In2PSb (P3m1), (11-20) surface, 4.4 Å film by PBEsol → mean nearest-neighbour distance 2.562 Å, film thickness (nucleus to nucleus) 3.172 Å, shortest interatomic distance d_min 2.487 Å
PdAuAl4 (R-3m), (11-20) surface, 8.5 Å film by PW91 → N(E) within ~0.2 eV of E_F 0.439 states/eV per atom
ordered GaP0.5As0.5 (#156), (11-20)-oriented surface, 7.9 Å thick film by HSE06@PBE → theoretical lowest direct band-gap energy E_dir 2.441 eV; vs measured: GaP0.5As0.5 (alloy, F-43m): smallest direct gap = 2.04 eV (polycrystal, 1e+17 carriers per cm³, 300 K, electroreflectance)
SnBiSbTe4 (#160) by LDA → C44 37.45 GPa
ordered Hf0.5Zr0.5S2 (#12), 2D form, 1L by vdW-DF-cx → CBM depth below vacuum 5.30 eV
zinc-blende Sn0.5Ge0.5 by GFN1-xTB (tight binding) → shear modulus (VRH average) 22.33 GPa, polycrystalline Young's modulus (Hill) 60.12 GPa, C11 86.30 GPa, C12 54.39 GPa, C44 27.98 GPa
InGaAlAs3 (#44), (010)-oriented surface, 8.3 Å thick film by RPBE → E_vac − E_VBM 4.94 eV
Al4HfZrC5 (#8), point defect Hg_Al (site 1 of 4), site fraction 1/12 by AM05 (remark: doubtful: it includes the strain energy of another functional's geometry) → substitution energy E_sub 5.15 eV
C15 CaAl2 (Fd-3m), neutral Ca-on-Al antisite, 24-atom cell, Al-rich by r2SCAN (remark: doubtful: it includes the strain energy of another functional's geometry) → formation energy E_f 2.81 eV
RbLuSe2 (#166), point defect Cs_Rb, site fraction 1/7 by PBE → unit-cell parameter a 4.169 Å, c-axis lattice parameter 24.12 Å, average bond length at the dopant site (6 nearest neighbors) 3.490 Å, ΔV/V (per-atom volumes) 0.984 %
Si2Ge3C7 (#8) by r2SCAN (remark: doubtful: the cell and its end members may not have kept one structure) → formation energy referenced to the Cm phases of Si5C7 and Ge5C7 22.65 meV per atom
Sn2Si2CGe3 (#6) by PET-OMat-S (machine-learned potential) → ΔE_f 0.24 eV per atom
GaTe (#160), 2D form, 1L by r2SCAN+D3(BJ) → CBM depth below vacuum 3.74 eV
YSc2Al2N5 (#160), point defect Zr_Sc (site 2 of 2), site fraction 1/8 by MACE-MPA-0 (machine-learned potential) → substitution energy E_sub -0.09 eV
ordered Na2S0.5Se0.5 (#123), (101)-oriented surface, 3.8 Å thick film by AM05 → CBM depth below vacuum 1.05 eV
SbInSeTe2 (#160), 2D form, 2 ML by PBE+D3(BJ) → cleaving energy 0.47 J m-2
Ge5Si3C2 (R3m) by PBEsol → ΔE_f 0.45 eV per atom
rock-salt SnSe (Fm-3m), (001) surface, 6.0 Å film by r2SCAN → CBM depth below vacuum 3.20 eV; vs measured: SnSe (orthorhombic (GeS-type, Pnma)): electron affinity = 4.03 eV ((100) face, photoemission plus optical absorption)
ordered InAs0.5Sb0.5 (#160), (11-20)-oriented surface, 4.5 Å thick film by PBEsol → CBM depth below vacuum 3.71 eV
ZnGeO3 (#8) by PBEsol → calculated density 5.650 g/cm^3, mean nearest-neighbour distance 1.843 Å, unit-cell parameter a 12.47 Å, cell length b 2.985 Å, c-axis lattice parameter 6.070 Å, ∠(a, c) of the conventional cell 104.5 deg
KTlAg6Se4 (Cm) by PBEsol → m_e* 0.22 m_0
NiClI (#160) by LDA+U → highest spin magnetic moment among all atomic sites 1.455 μ_B
FeTeS (#31) by SevenNet-l3i5 (machine-learned potential) → average volume per atom 17.0 Å³ per atom
ordered Sn0.125Si0.875C (#160), point defect N_C (site 7 of 8), x_N = 4.17% by PBEsol → unit-cell parameter a 3.132 Å, c-axis lattice parameter 61.88 Å, average bond length at the dopant site (4 nearest neighbors) 2.018 Å, ΔV/V (per-atom volumes) -0.555 %